Calculated properties

| Formula | Space group | Method | Bulk modulus [GPa] | measured |
|---|---|---|---|---|
| CuIn31P31I | R3m | r2SCAN+rVV10 | 69 | - |
| rhombohedral ScHfAsP | R3m, rhombohedral | r2SCAN+rVV10 | 120 | - |
| HfOS | P4/nmm | r2SCAN+rVV10 | 192 | - |
| tetragonal LaCo$_2$B$_2$ | I4/mmm, tetragonal | r2SCAN meta-GGA | 144 | - |
| orthorhombic CuAl$_3$PN$_5$ | C222$_1$, orthorhombic | r2SCAN+rVV10 | 221 | - |
| CaFeO3 | Pnma | r2SCAN+U | 171 | - |
| Na3CuNb2Sb2O12 | P-1 | r2SCAN meta-GGA | 87 | - |
| Sc3O | P-3m1 | r2SCAN meta-GGA | 75 | - |
| orthorhombic Ta$_2$Fe$_3$AlSb | Pnma, orthorhombic | r2SCAN meta-GGA | 209 | - |
| trigonal Y$_4$ScN$_4$F$_2$ | P$\bar{3}$m1, trigonal | r2SCAN+rVV10 | 134 | - |
| monoclinic NbMoAs$_2$S$_4$ | P2$_1$/m, monoclinic | r2SCAN meta-GGA | 36 | - |
| monoclinic MgFe$_2$O$_3$ | C2/c, monoclinic | r2SCAN+U | 166 | - |
| hexagonal Nd$_3$MgAlS$_7$ | P6$_3$, hexagonal | r2SCAN meta-GGA | 62 | - |
| cubic BaIr$_4$Sb$_{12}$ | Im$\bar{3}$, cubic | r2SCAN meta-GGA | 97 | - |
| Li2Mo2O7 | Cmc21 | r2SCAN+rVV10 | 49 | - |
| triclinic CsBa$_3$Mg$_7$Al$_9$N$_{16}$ | P1, triclinic | r2SCAN meta-GGA | 132 | - |
| yavapaiite-type BaTi(PO$_4$)$_2$ | - | r2SCAN meta-GGA | 70 | - |
| MgHfZr2N4 | P4/mmm | r2SCAN meta-GGA | 250 | - |
| monoclinic PbZr$_2$O$_6$ | Pc, monoclinic | r2SCAN meta-GGA | 145 | - |
| orthorhombic ordered Hg$_{0.25}$Cd$_{0.75}$O | Pmn2$_1$, orthorhombic | r2SCAN meta-GGA | 94 | - |
| CaHf2Be3 | R-3m | r2SCAN meta-GGA | 58 | - |
| Sr5Ru3H16 | R3m | r2SCAN meta-GGA | 53 | - |
| CuAu-ordered copper aluminum disulfide | - | r2SCAN meta-GGA | 90 | CuAlS2 (I-42d): bulk modulus = 99 GPa (300 K, X-ray diffraction under pressure) |
| cubic FeRu$_2$Bi | Fm$\bar{3}$m, cubic | r2SCAN meta-GGA | 187 | - |